| Formula | Symmetry | Case | Theory | Remark | Result | observed |
|---|---|---|---|---|---|---|
| Ta4NbCN4 | P3m1, no. 156 | neutral Ta monovacancy (V_Ta) (site 2 of 4), 40 atoms/cell | vdW-DF-cx | - | D(E) averaged from about 0.4 eV below to about 0.4 eV above EF 0.356 states/eV per atom | - |
| L21 TiCo2Al | - | Hf-for-Co substitution (Hf_Co), substitution level 1/16 | GGA-PBEsol | - | substitution energy E_sub 2.96 eV | - |
| SrCaMg2Co2Ga4 | P4/mmm, no. 123 | - | GGA-PBEsol | - | volume 19.8 A^3/atom | - |
| InGa2AlAs4 | C2/m, no. 12 | - | GGA-PBEsol | doubtful | D(E) averaged from about 0.4 eV below to about 0.4 eV above EF 0.386 states/eV per atom | - |
| MgTiIrPt | I-4m2, no. 119 | Pd-for-Pt substitution (Pd_Pt), substitution level 1/8 | OFR2 | doubtful: it includes the strain energy of another functional's geometry | substitution energy E_sub 0.62 eV | - |
| SrLaAsS(11-20) slab | R3m, no. 160 | 8.6 Å slab | r²SCAN | - | surface formation energy 0.96 J/m² | - |
| Ti2NAs | P63/mmc | neutral As vacancy, 32-atom cell | r²SCAN | - | average outward displacement of the defect's nearest neighbors 0.022 Å; max. displacement of host atoms 0.049 Å | - |
| keatite (SiO2) | P43212 | Yb substituting for Si (site 1 of 2), 1 in 12 | TASK | - | theoretical largest spacing between adjacent energy levels near the Fermi level 7.802 eV; theoretical HOMO-LUMO gap 0.051 eV | undoped SiO2 (phase not stated): band gap 9.0 eV (300 K) |
| Ca3Mg4 | P63/m | (0001) surface, 8.2 Å film | r²SCAN | - | electron work function 3.32 eV | - |
| Sr3NiAl3Ge2 | P31m, no. 157 | neutral interstitial Al (Al_i), 27 atoms per supercell, pure elements as reference | rev-vdW-DF2 | - | energy of formation 0.18 eV | - |
| PbS2(001) slab | Pnnm, no. 58 | 10.9 Å slab | GGA-PBEsol | - | electron affinity 3.91 eV | - |
| CsRbAg6Te2S2 | Cm, no. 8 | - | GGA-PBEsol | - | polycrystalline longitudinal sound velocity 2.088 km/s; vt (polycrystal) 1.200 km/s; ΘD (elastic) 124.5 K | - |
| SnGe(10-10) slab | P6_3mc, no. 186 | 11.2 Å thick hydrogen-passivated film | r²SCAN | - | E_surf with the bulk solid and H2 molecules as reference states 0.379 J/m² | - |
| Rh5Co(10-10) slab | P-3m1, no. 164 | 6.9 Å slab | r2SCAN+rVV10 | doubtful: it includes the strain energy of another functional's geometry | surface formation energy 2.83 J/m² | - |
| m-ZrO2 | - | Rh-for-Zr substitution (Rh_Zr), substitution level 1/8 | DFT-LDA | - | net magnetic moment of the simulation cell (spin only) 1 Bohr magnetons; max. atomic spin moment ms 0.443 Bohr magnetons | - |
| Ti2TaSn | P4/mmm | (110) surface, 7.2 Å film | mBEEF | - | D(E) averaged from about 0.2 eV below to about 0.2 eV above EF 0.978 states/eV per atom | - |
| Ta2MoGa2 | P4/mbm, no. 127 | - | r²SCAN | - | D(E) averaged from about 0.2 eV below to about 0.2 eV above EF 0.270 states/eV per atom | - |
| Tl2GeF6 | Fm-3m | (110) surface, 12.0 Å film | GGA-PBEsol | - | surface formation energy 0.11 J/m² | - |
| Ti2MoAu | P4/mmm | - | MACE-MPA-0 (machine-learned potential) | - | elastic stiffness c44 54.41 GPa; Voigt-Reuss-Hill Poisson ratio ν_VRH 0.321; polycrystalline longitudinal sound velocity 4.936 km/s; vt (polycrystal) 2.534 km/s; ΘD (elastic) 332.6 K | - |
| Ca2LaAlN | P4/mmm, no. 123 | - | r2SCAN+rVV10 | - | D(E) averaged from about 0.4 eV below to about 0.4 eV above EF 0.739 states/eV per atom | - |
| huanzalaite (MgWO4) | - | Ir-for-W substitution (Ir_W), substitution level 1/8 | r²SCAN | - | net magnetic moment of the simulation cell (spin only) 3 Bohr magnetons | - |
| Fe4Sb4Se3S | P1, no. 1 | - | r²SCAN | doubtful | CBM effective mass 3.74 m_0 | - |
| Gd2Si2O7(010) slab | P2_1/c, no. 14 | 11.0 Å slab | HISS | - | electron affinity 1.56 eV | - |
| Ta4C2SbAs | P-6m2 | Ge substituting for As, 1 in 4 | PET-OMAD-S (machine-learned potential) | - | substitution energy E_sub 0.44 eV | - |
| Al3As2Sb | P63mc | (10-10) surface, 3.6 Å film | HSE | - | VBM depth below vacuum 5.53 eV | - |
| CaScGa | P4/nmm, no. 129 | Ge-for-Ga substitution (Ge_Ga), substitution level 1/8 | r²SCAN | - | substitution energy E_sub -0.82 eV | - |
| Y3Sc5N8 | Pm, no. 6 | neutral Sc monovacancy (V_Sc) (site 1 of 5), 32 atoms/cell | HSE | doubtful: the moment doesn't fit the electron count, so bands are partly filled on this k-mesh | theoretical largest spacing between adjacent energy levels near the Fermi level 0.556 eV; theoretical HOMO-LUMO gap 0.000 eV; net magnetic moment of the simulation cell (spin only) 1.5 Bohr magnetons; max. atomic spin moment ms 0.398 Bohr magnetons | - |
| AlGa3S4I4 | Cm, no. 8 | - | DD-PBE0 | - | theoretical energy gap 2.60 eV | - |
| TaVWSi6 | Fmm2 | (010) surface, 15.8 Å film | GGA-PBEsol | - | electron work function 4.30 eV | - |
| SnO2 | C2/m, no. 12 | - | HISS | - | volume 12.5 A^3/atom | SnO2 (P42/mnm): volume 11.92 Å³/atom (diffraction) |
| La2CoIn | Cmcm, no. 63 | - | PET-OMat-S (machine-learned potential) | - | formation energy per atom -0.30 eV per atom | - |
| Cs4NiAs2 | R-3m, no. 166 | - | r²SCAN | - | cell parameter a 6.171 Å; cell parameter along the c axis 28.27 Å | - |